Simulation summary

NiCrF₆ [No. 148], (0001) in-plane biaxial strain of -3% | LDA+U | maximum atom-resolved spin moment: 1.921 μB
H₄MnAs₃NS₆ [No. 146] | HSE06 (remark: doubtful) | direction-averaged hole mass mh (harmonic mean): 1.914 m0
Zn₄CdMgO₆ [No. 143], (0001) in-plane biaxial strain of -3% | HSE06 | calculated band gap: 2.5 eV
CuNa₅O₂Te [No. 123], +1.2% shear, axes [100] and [001] | DD-r2SCANH | calculated band gap: 3.7 eV
COS [No. 160], 1 GPa | rVV10 | lowest Γ-point phonon frequency excluding acoustic modes (imaginary reported as negative): 126.2 cm^-1
IrCoNb₂Si₂ [No. 115] | LDA (remark: doubtful: it includes the strain energy of another functional's geometry) | enthalpy of formation: -0.7 eV/atom
NiVSi [No. 62], uniaxial strain ε = -2.4% along [001] | PBEsol | atomic volume: 12 A^3/atom
PdPt₄FeSb [No. 123] | PBEsol | atomic volume: 16 A^3/atom
Br [No. 87] | r2SCAN+D3(BJ) | atomic volume: 35 A^3/atom; vs lab value: Br (Cmce): volume = 32.57 Å³/atom (123 K, diffraction)
BiAs₃Se₆ [No. 11], (001) in-plane biaxial strain of -1.5% | PET-MAD-S 1.6 (machine-learned potential) | elastic strain energy: 2.273 meV atom⁻¹ | half-trace of the in-plane stress tensor (compression negative): -0.864 GPa
HgAg₂SiS₃Te [No. 8], (010) plane strained biaxially by +2%, remaining dimensions unchanged | PET-OMAD-S (machine-learned potential) | elastic strain energy: 6.954 meV atom⁻¹ | half-trace of the in-plane stress tensor (compression negative): 2.293 GPa
β-As2Te3 [R-3m], +2.25% biaxial strain in the (0001) plane | vdW-DF-C09 | elastic strain energy: 7.404 meV atom⁻¹ | half-trace of the in-plane stress tensor (compression negative): 1.786 GPa
ordered Cd₀.₂Zn₀.₈S₀.₄Se₀.₆ [No. 119] | PBEsol+D3(BJ) | bulk modulus K: 74 GPa
Nb₃ZrSi₂ [No. 42], (010) in-plane biaxial strain of -1% | SevenNet-l3i5 (machine-learned potential) | elastic strain energy: 2.779 meV atom⁻¹ | half-trace of the in-plane stress tensor (compression negative): -2.647 GPa
CoIr₂Zr [No. 123] | PET-OMat-S (machine-learned potential) | atomic volume: 15 A^3/atom
CGe₁₁Si₂ [No. 160] | r2SCAN | enthalpy of formation: 0.2 eV/atom
NiFeCaSi₂ [No. 119] | HSE06 (remark: doubtful: the average over energy may be far from the value at the Fermi level itself, and can even change the other way) | electronic density of states near the Fermi level (within about 0.2 eV): 0.235 states/eV per atom
Ni₂Li [No. 227] | PBEsol (remark: without LO-TO splitting) | maximum zone-center phonon frequency (no LO-TO splitting): 407 cm^-1
D03 Fe₃Ge | PBEsol | electronic density of states near the Fermi level (within about 0.2 eV): 0.761 states/eV per atom | ⟨vF⟩: 2.717 10⁵ m/s | degree of spin polarisation around EF: -21.28 % | maximum atom-resolved spin moment: 2.523 μB | MAE (positive for easy axis): 0.000 meV atom⁻¹ | volumetric magnetocrystalline anisotropy Kmc (positive for easy axis, negative for easy plane): 0.000 MJ/m³; vs lab value: Fe3Ge (Pm-3m): ordered moment = 2.2 μB (for Fe, magnetization and Mossbauer spectroscopy)
Ta₂SrO₆ [No. 162], (101̄0) in-plane biaxial strain of +2.4% | GLLB-SC | calculated direct band gap: 7.181 eV; vs lab value: unstrained Ta2SrO6 (orthorhombic, Pnma): band gap = 4.4 eV
Hf₂PbSrO₆ [No. 44], (100) plane strained biaxially by +1.5%, remaining dimensions unchanged | PBEsol | median optical excitation energy: 6.615 eV | elastic strain energy: 7.016 meV atom⁻¹ | half-trace of the in-plane stress tensor (compression negative): 5.645 GPa
CdSnSeTe [No. 186] | LDA (remark: doubtful: the gap is so narrow that the bands may be inverted) | effective mass of electrons: 0.27 m0
Al₄PtCoRh₂ [No. 166], (0001) in-plane biaxial strain of -1% | PBEsol | atomic volume: 13 A^3/atom
NbCo3Si2 [P4/mmm] | PBEsol | atomic volume: 11 A^3/atom
ordered Ga₀.₃₇₅Al₀.₆₂₅Sb₀.₈₇₅As₀.₁₂₅ [No. 160] | MACE-MPA-0 (machine-learned potential) | Hill shear modulus: 25.92 GPa | Hill Young's modulus EH: 66.87 GPa | elastic constant C11: 93.03 GPa | elastic constant C12: 35.49 GPa | elastic constant C13: 29.65 GPa | elastic constant C33: 101.7 GPa
ordered Hf₁.₅Ti₀.₅CrSi₂ [No. 38] | LDA | electronic density of states near the Fermi level (within about 0.2 eV): 0.528 states/eV per atom
Ga4SbBi3 [R3m] | PET-MAD-S 1.6 (machine-learned potential) | Hill shear modulus: 25.19 GPa | Hill Young's modulus EH: 63.37 GPa | elastic constant C11: 82.69 GPa | elastic constant C12: 27.29 GPa | elastic constant C13: 21.14 GPa | elastic constant C33: 88.12 GPa
ReMnB₈ [No. 10], same cell size and shape as MnFeB₈ | SCAN+rVV10 | net magnetization: 0.1 Bohr magnetons per atom
Ni₃Cr [No. 47] | PBEsol+SOC | electronic density of states near the Fermi level (within about 0.2 eV): 1.307 states/eV per atom | maximum atom-resolved spin moment: 0.299 μB | maximum on-site orbital magnetic moment (absolute value): 0.002 μB
Bi₂CuAgO₂S₂ [No. 115] | revTPSS | median optical excitation energy: 4.123 eV
ThK₄O₄ [No. 12] | PBEsol | effective mass of electrons: 0.64 m0
NbIrCu4 [F-43m] | HSE06 | bulk modulus K: 210 GPa